Within PET-OMat-S (machine-learned potential), MoW3S7Te (P3m1) (remark: doubtful: it includes the strain energy of another functional's geometry) is found to have a formation enthalpy of -0.70 eV/atom.

Within PET-MAD-S 1.6 (machine-learned potential), TlSbF8 (Amm2, no. 38) is found to have a Hill-averaged shear modulus G_H of 16.38 GPa, a Young's modulus (Voigt–Reuss–Hill average) of 44.25 GPa, a VRH Poisson's ratio of 0.351, a longitudinal acoustic velocity (polycrystalline average) of 3.519 km s⁻¹, a transverse acoustic velocity v_T in polycrystalline form of 1.685 km s⁻¹ and a θ_D from elastic constants of 235.4 K.

KBa2O6I (R-3, no. 148) was studied in WC, where its effective mass of electrons equals 0.62 m_e.

Within r²SCAN+D3(BJ), InSCl (R3m, no. 160) is found to have a bulk modulus B_0 of 26 GPa.

Within HSE06, Sr2RuCuZn6 (C2/m, no. 12) is found to have a N(E) within ~0.2 eV of E_F of 0.317 states/eV per atom.

CuSiF6 (P-1, no. 2) (constrained to the CuGeF6 lattice) was studied in HSE06, where its maximum local spin moment equals 0.880 μ_B.

Within r2SCAN, CePt2Zn3 (P6/mmm) is found to have a N(E) within ~0.2 eV of E_F of 1.264 states/eV per atom, a spin polarisation near the Fermi level of 61.75 % and a maximum local spin moment of 0.647 μ_B.

Within PBEsol+DMFT, LuFeNS (P4/mmm, no. 123) (remark: not the ground state) is found to have a max. long-lived d moment (PM state) of 3.713 μ_B and a highest instantaneous on-site magnetic moment of the d electrons of 3.758 μ_B.

Within optB88-vdW, PbGe2SeTe2 (Immm, no. 71) (remark: doubtful) is found to have a hole eff. mass (directional harmonic avg.) of 0.074 m_e.

K5H4Br (R-3m) was studied in HSE06, where its absorption edge at α = 10 μm⁻¹ equals 4.678 eV, its R at 589 nm equals 5.721 %, its real part of the complex refractive index at 589 nm equals 1.629, its extinction coefficient at 589 nm equals 0.000, its real part of the complex refractive index at 193 nm equals 1.643 and its extinction coefficient at 193 nm equals 1.056.

Within PBEsol, LiLa2CuO2S2 (P-4m2, no. 115) is found to have a θ_D from elastic constants of 374.4 K.

Mg2Hf2SbAs (Cmcm, no. 63) (-1% isotropic strain within the (001) plane) was studied in PET-OMat-S (machine-learned potential), where its E_strain equals 2.134 meV atom⁻¹ and its mean biaxial stress (tension positive) equals -1.585 GPa.

Within SevenNet-0 (machine-learned potential), Ta2Ru4CuNi (P4/mmm, no. 123) is found to have a lowest optical phonon frequency at Γ (imaginary shown as negative) of 59.19 1/cm.

TiPt8 (I4/mmm, no. 139) was studied in vdW-DF-cx, where its N(E) within ~0.2 eV of E_F equals 0.927 states/eV per atom.

In the lab, CuAlTe2 (I-42d) shows a band gap of 2.06 eV. CuAlTe2 (Pm, no. 6) was studied in TASK, where its calculated band-gap energy equals 1.59 eV.

CaTi2O5 (P-1, no. 2) was studied in rigid-ion Morse (force field), where its bulk modulus B_0 equals 111 GPa.

Within r2SCAN, SbTeSe3 (P21/m, no. 11) is found to have a N(E) within ~0.2 eV of E_F of 0.401 states/eV per atom.

In experiments on unstrained WS2 (R3m), the volume is 17.74 Å³/atom (diffraction). rhombohedral WS2 (+1% uniaxial strain parallel to [1-100]) was studied in SevenNet-l3i5+D3(BJ) (machine-learned potential), where its V/N equals 17.4 Å^3/atom.

K3BrI2 (Imm2) was studied in HSE06, where its calculated minimum direct energy gap equals 4.918 eV.

In experiments on unstrained SiC (wurtzite, P63mc), the refractive index is 2.654. SiC (P3m1) (+1% uniaxial strain along [1-100]) was studied in mBJ, where its absorption edge at α = 10 μm⁻¹ equals 5.564 eV, its R at 589 nm equals 18.69 %, its real part of the complex refractive index at 589 nm equals 2.523, its extinction coefficient at 589 nm equals 0.000, its real part of the complex refractive index at 193 nm equals 3.851 and its extinction coefficient at 193 nm equals 0.737.

Within HISS, Sc6TeSe4 (C2/m, no. 12) (constrained to the Sc6TeS4 lattice) is found to have a N(E) within ~0.4 eV of E_F of 0.362 states/eV per atom.

Zr6IrCo (I4/mmm, no. 139) (constrained to the Ti6IrCo lattice) was studied in PBEsol, where its N(E) within ~0.2 eV of E_F equals 0.820 states/eV per atom.

FeSnPb (Ima2, no. 46) (ferromagnetic) was studied in HISS, where its net magnetic moment μ equals 0.93 μB per atom.

Within rigid-ion Morse (force field), Ba2TiSnO6 (Pmm2, no. 25) (remark: doubtful) is found to have a V/N of 13.4 Å^3/atom.